Computed values

LaRuC2 in Amm2 / GGA-PBEsol / volume 14.8 Å³ per atom
TiTaW3 in Fmm2, No. 42 / r²SCAN / volume 16.4 Å³ per atom
yttrium orthoaluminate (YAlO3) in R-3c, No. 167 / MACE-MPA-0 (machine-learned potential) / volume 10.4 Å³ per atom; vs expt.: YAlO3 (P63/mmc): volume 12.34 Å³/atom (diffraction)
Pt7Ni in Fm-3m, No. 225, magnetic moments reversed on every other (111) plane / GGA-PBEsol / volume 14.6 Å³ per atom
Sr2Rh4NiP3 in P-4m2, No. 115 / GGA-PBEsol / volume 16.4 Å³ per atom
RhPt2AlGa in Cmmm / GGA-PBEsol / volume 14.4 Å³ per atom
Ca5Se2I6 in C2/m, No. 12 / r2SCAN+rVV10 / volume 37.2 Å³ per atom
strontium stannate (SrSnO3) in Imma, No. 74, under 5 GPa pressure / WC / volume 13.1 Å³ per atom; vs expt.: SrSnO3 (Pnma) at ambient pressure: volume 13.07 Å³/atom (diffraction)